{"compound": "CdHgZn₂S₄", "space_group": "No. 8", "system": "at 1.5 gigapascals", "method": "vdW-DF", "volume [Å³ per atom]": 24.3}
{"compound": "CaSnO2", "system": "sheet, -0.8% biaxial strain in its plane", "method": "HSE06@PBE", "ionization potential [eV]": 4.44}
{"compound": "Ir₂FeSn", "space_group": "No. 225", "method": "LDA (VWN)", "computed band gap [eV]": 0.00}
{"compound": "PbHfSi3O9", "space_group": "P-6c2", "method": "MACE-MPA-0 (machine-learned potential)", "elastic constant C44 [GPa]": 47.14, "Poisson's ratio (Hill average)": 0.291, "longitudinal speed of sound in a polycrystal [km/s]": 5.635, "transverse speed of sound in a polycrystal [km/s]": 3.062, "elastic Debye temperature [K]": 420.4}
{"compound": "AgLiCl2", "space_group": "R-3m", "system": "-0.5% uniaxial strain along [0001]", "method": "PBE+D3", "lowest optical phonon at the zone centre (negative if imaginary) [cm⁻¹]": 74.83}
{"compound": "TiW", "space_group": "Cmmm", "system": "+3% biaxial strain in the (010) plane, other dimensions held", "method": "GGA-PBE", "mean distance to the nearest neighbour [Å]": 2.801, "shortest distance from W to its first shell of neighbours [Å]": 2.801, "longest distance from W to its first shell of neighbours [Å]": 2.829}
{"compound": "FeNi", "space_group": "R-3m", "method": "EAM (force field)", "volume [Å³ per atom]": 10.6, "experimental value": "FeNi (P4/mmm): volume = 11.49 Å³/atom (diffraction)"}
{"compound": "SnSi2O6", "space_group": "C2", "method": "GGA-PBE", "lattice constant a [Å]": 9.363, "lattice constant b [Å]": 4.963, "lattice constant c [Å]": 5.765, "density [g/cm³]": 3.358, "mean distance to the nearest neighbour [Å]": 1.669, "β of the conventional cell [°]": 90.74}
{"compound": "AlSb", "method": "revPBE+D3", "computed smallest direct gap [eV]": 1.334, "experimental value": "smallest direct gap = 2.2 eV (zincblende, 300 K)"}
{"compound": "ZrTaC₂", "space_group": "No. 123", "method": "SevenNet-0 (machine-learned potential)", "shear modulus (Hill average) [GPa]": 147.8, "Young's modulus (Hill average) [GPa]": 380.8, "elastic constant C11 [GPa]": 477.7, "elastic constant C12 [GPa]": 256.2, "elastic constant C13 [GPa]": 152.1, "elastic constant C33 [GPa]": 624.6}
{"compound": "MoSSe", "space_group": "No. 187", "method": "PBE+D3(BJ)", "lattice constant a [Å]": 3.210, "lattice constant c [Å]": 12.40, "density [g/cm³]": 6.212, "mean distance to the nearest neighbour [Å]": 2.464}
{"compound": "wolframite-type ScNbO4", "space_group": "P2/c", "system": "+2% biaxial strain in the (001) plane, other dimensions held", "method": "PET-OMAD-S (machine-learned potential)", "energy relative to the unstrained cell [meV/atom]": 10.81, "mean in-plane stress, positive in tension [GPa]": 7.177}
{"compound": "MgZnCd₂O₄", "space_group": "No. 36", "method": "CHGNet 0.3.0 (machine-learned potential)", "volume [Å³ per atom]": 14.5}
{"compound": "RuFeNiSi₆", "space_group": "No. 44", "method": "GGA-PBEsol", "density [g/cm³]": 5.320, "mean distance to the nearest neighbour [Å]": 2.312, "lattice constant a [Å]": 3.800, "lattice constant b [Å]": 5.766, "lattice constant c [Å]": 10.94, "mean distance from the Fe site to its 8 nearest neighbours [Å]": 2.325}
{"compound": "MgGeSSe", "space_group": "No. 160", "method": "revPBE", "energy of formation [eV per atom]": -0.68}
{"compound": "zinc-blende CdSe", "space_group": "No. 216", "system": "at 2 gigapascals", "method": "PBEsol+D3(BJ)", "volume [Å³ per atom]": 26.2, "experimental value": "CdSe (P63mc) at ambient pressure: volume = 28.05 Å³/atom (diffraction)"}